Computed values

We ran PBEsol on Ga2NP (P3m1, #156) and found that its DOS within ~0.2 eV of E_F is 0.084 states/eV per atom, its shear modulus (VRH average) is 56.43 GPa, its modulus of elasticity (Hill average) is 144.8 GPa, its C11 is 178.6 GPa, its C12 is 80.75 GPa and its C13 is 58.74 GPa.

When WZrN (P3m1, #156) (lattice parameters set to TiWN values) is calculated with PBE, the DOS within ~0.2 eV of E_F is 0.307 states/eV per atom and the avg. Fermi velocity v_F is 6.755 10⁵ m/s.

We ran PBE on NiAs-type SnPt and found that its DOS within ~0.2 eV of E_F is 0.364 states/eV per atom and its avg. Fermi velocity v_F is 9.714 10⁵ m/s.

When YP (Fm-3m, #225) is calculated with r2SCAN, the DOS within ~0.2 eV of E_F is 0.075 states/eV per atom.

When Nb (P = 6 GPa) is calculated with PBEsol, the DOS within ~0.2 eV of E_F is 1.447 states/eV per atom, the avg. Fermi velocity v_F is 5.852 10⁵ m/s, the intraband plasma frequency ω_p (isotropic average) is 9.670 eV and the orientationally averaged ρλ figure of merit is 3.751 10⁻¹⁶ Ω m². As measured, Nb (Im-3m) at ambient pressure has a plasma energy of 7.21 eV (from infrared Drude fit, optical) and a product of resistivity and mean free path of 3.7 10⁻¹⁶ Ω m² (the empirical constant of Goodman and Kuhn).

When Ta2Si (I4/mcm, #140) is calculated with PBE, the DOS within ~0.2 eV of E_F is 0.554 states/eV per atom.

We ran LDA on CsCl-type AlRh and found that its DOS within ~0.2 eV of E_F is 0.272 states/eV per atom, its avg. Fermi velocity v_F is 5.138 10⁵ m/s, its shear modulus (VRH average) is 103.6 GPa, its modulus of elasticity (Hill average) is 269.8 GPa, its C11 is 332.5 GPa and its C12 is 173.7 GPa.

We ran PBE on L12 In3Y and found that its DOS within ~0.2 eV of E_F is 0.450 states/eV per atom and its avg. Fermi velocity v_F is 7.370 10⁵ m/s.